With DFT-PBEsol, we obtain for monoclinic ordered Ge1.5Si1.5N4 (Pm) a volume of 11.5 Å³ per atom.
Calculations on tetragonal platinum(II) sulfide (PtS) (P4_2/m) with RPBE yield a volume of 17.9 Å³ per atom. Measurements on PtS (P42/mmc) find a volume of 18.36 Å³/atom (diffraction).
Calculations on MgCaO2 (P3m1) with DFT-PBEsol yield a volume of 14.6 Å³ per atom.
With DFT-PBE, we obtain for MgZn3Se4 (R-3m) a volume of 19.8 Å³ per atom.
With DFT-r2SCAN, we obtain for PtPdSi2 (Pmc21) (+1.2% biaxial strain in the (010) plane) a volume of 15.1 Å³ per atom.
With PBE+SOC, we obtain for Sn3PbSe2Te2 (I4/mmm) (-1.5% biaxial strain in the (001) plane) a volume of 30.0 Å³ per atom.
Calculations on tetragonal F8InLiPt2 (I422) with DFT-PBE yield a volume of 12.9 Å³ per atom.
Calculations on trigonal C6Si5Sn (P3m1) with GFN1-xTB (tight binding) yield a volume of 11.6 Å³ per atom.